Calculations on Pb₂CaTeO₆ (R-3) with r²SCAN+rVV10 yield a volume of 14.2 Å³/atom.

Calculations on bismuth(I) fluoride (BiF) (P-3m1) with r²SCAN yield a volume of 22.1 Å³/atom.

Calculations on Pt₂Cs₃Ge₂Br (Cmcm) with r²SCAN+rVV10 yield a volume of 36.1 Å³/atom.

With r²SCAN, we obtain for CrLiS₂ (P-3m1) a volume of 15.7 Å³/atom. As measured, CrLiS2 (P-3m1) has a volume of 15.57 Å³/atom (diffraction).

Calculations on Rb₄N₉I (Im-3) with r²SCAN+rVV10 yield a volume of 21.2 Å³/atom.

Calculations on NbNaS₃ (Pna2₁) with r²SCAN+rVV10 yield a volume of 20.4 Å³/atom.

Calculations on cadmium(I) hydride (CdH) (F-43m) with r²SCAN yield a volume of 14.7 Å³/atom.

Calculations on sodium indate (NaInO₂) (R-3m) with HSE yield a volume of 12.4 Å³/atom.

Calculations on AlCu₂Mg (Fm-3m) with r²SCAN yield a volume of 13.8 Å³/atom.

With r²SCAN, we obtain for orthorhombic perovskite praseodymium indate a volume of 13.9 Å³/atom.

With r²SCAN+rVV10, we obtain for SiB₃N₃H₄ (Pmn2₁) a volume of 11.2 Å³/atom.

Calculations on CoThH₆ (R-3m) with r²SCAN yield a volume of 8.4 Å³/atom.

With r²SCAN, we obtain for cubic sodium tetraselenophosphate (I-43m) a volume of 24.4 Å³/atom.

Calculations on AuK₃S₃ (P4₂/mnm) with r²SCAN+rVV10 yield a volume of 29.1 Å³/atom.

With r²SCAN+rVV10, we obtain for MgCuLaSe₃ (Cmcm) a volume of 21.6 Å³/atom.

With r²SCAN+rVV10, we obtain for PbSn2S3 (I4/mmm) a volume of 24.9 Å³/atom.